DFT results

* NbTiN2 [R-3m]: MACE-MPA-0 (machine-learned potential) formation energy per atom -1.39 eV/atom
* Al3Pd2Y [P6/mmm]: DFT-HSE06 theoretical bandgap 0.00 eV
* gallium (Ga) [R-3m]: DFT-PBEsol atomic volume 22.0 Å^3/atom; vs experiment: Ga (Cmcm): volume 18.63 Å³/atom (220 K, diffraction)
* CrRu2Ni9 [P4/mmm]: DFT (LDA) (remark: doubtful: it includes the strain energy of another functional's geometry) formation energy per atom 0.17 eV/atom
* SnTa2O6 [C2/c], at p = 20 GPa: DFT-r2SCAN theoretical bandgap 1.62 eV
* CuCo3MoTa [R3m]: DFT-PBEsol DOS near EF (about ±0.2 eV) 1.423 states/eV per atom, DOS spin polarization near EF 2.82 %, largest single-site spin moment (m_max) 0.175 Bohr magnetons
* SnSi8C [R3m], -0.8% uniaxial strain along [11-20]: DFT-PBEsol atomic volume 19.1 Å^3/atom
* CoAu2Nb [P4/mmm]: optB86b-vdW+SOC magnetization M 0.42 μB/atom
* Ga3Zn3Hf [R-3m]: DFT-PBEsol DOS near EF (about ±0.2 eV) 0.275 states/eV per atom, G_VRH 50.79 GPa, E_VRH 127.9 GPa, C11 188.4 GPa, C12 57.12 GPa, C13 39.49 GPa
* Ag8Ge [I4/mmm]: PET-MAD-S 1.6 (machine-learned potential) atomic volume 17.5 Å^3/atom
* Co2NpGe2 [I4/mmm]: TASK DOS near EF (about ±0.2 eV) 0.968 states/eV per atom, DOS spin polarization near EF 51.91 %, largest single-site spin moment (m_max) 3.970 Bohr magnetons
* RhAuS2 [P2/c]: DFT-r2SCAN theoretical bandgap 0.42 eV